First-principles data

Zr2Co in I4/mcm by optB86b-vdW (remark: doubtful: it includes the strain energy of another functional's geometry) => energy of formation -0.29 eV/atom; vs experimental value: formation enthalpy -79.3 kJ/mol (by direct synthesis calorimetry)
BaTeWO6 in P3 by DFT-PBEsol => energy of formation -2.11 eV/atom
CdPbF6 in R-3 by r²SCAN+D3(BJ) (remark: doubtful: it includes the strain energy of another functional's geometry) => energy of formation -2.24 eV/atom
Rh4PtAl5 in P4/mmm by hybrid DFT (HSE06) (remark: doubtful: it includes the strain energy of another functional's geometry) => energy of formation -1.29 eV/atom
CdHfO3 in Cmcm by DFT (LDA) (remark: doubtful: it includes the strain energy of another functional's geometry) => energy of formation -2.69 eV/atom
BeZn2S2Se in P3m1 by DFT-PBEsol => energy of formation -0.79 eV/atom
SrRh2Zn in R-3m by hybrid DFT (HSE06) => energy of formation -0.38 eV/atom
Cs2MoOI5 in I4mm by DFT (LDA) (remark: not the ground state; doubtful: it includes the strain energy of another functional's geometry) => energy of formation -1.35 eV/atom
Y3NiZn2Al3 in P-62m by TM (remark: doubtful: it includes the strain energy of another functional's geometry) => energy of formation -0.52 eV/atom
YLa2Ga3 in P4/mmm by DFT (r2SCAN) => energy of formation -0.65 eV/atom
tetrarooseveltite (BiAsO4) by SCAN+rVV10 => energy of formation -1.45 eV/atom; vs experimental value: BiAsO4 (phase not stated): formation enthalpy -795.21 kJ/mol (298.15 K)
HfRuIrTl in F-43m by DFT-PBEsol => energy of formation -0.29 eV/atom
Sn4S6TeSe in Cm by optPBE-vdW => energy of formation -0.41 eV/atom
Na2RuBr6 in R-3 by DFT (r2SCAN) (remark: doubtful: it includes the strain energy of another functional's geometry) => energy of formation -1.11 eV/atom
TiTaGe2 in Pmmm by PET-OMat-S (machine-learned potential) => energy of formation -0.26 eV/atom
CsK2Rb2F5 in C2/m by AM05 (remark: doubtful: it includes the strain energy of another functional's geometry) => energy of formation -2.61 eV/atom
In3BN2P2 in P-4m2 by DFT-PBEsol => energy of formation 0.02 eV/atom
La2TiTe in R-3m by DFT-PBEsol (remark: not the ground state) => energy of formation -0.29 eV/atom
V6SiAs in Pm-3 by DFT (r2SCAN) => energy of formation -0.53 eV/atom
IrAlCu6 in P4/mmm by MS-B86bl (remark: doubtful: it includes the strain energy of another functional's geometry) => energy of formation -0.06 eV/atom
Sr4Au2N in I4/mmm by hybrid DFT (HSE06) (remark: doubtful: it includes the strain energy of another functional's geometry) => energy of formation -0.56 eV/atom
LuScBiTe in P1 by optPBE-vdW => energy of formation -0.93 eV/atom
Sc2AlGa in Fm-3m by DFT-PBEsol => energy of formation -0.54 eV/atom
CaS2 in I4/mcm by DFT (r2SCAN) => energy of formation -1.60 eV/atom